Benchmark for C5H3N3OS (C2/c)

Volume. Calculations give 11.72 Å³/atom with r²SCAN+rVV10. Experiment gives 12.35 Å³/atom (153 K, diffraction).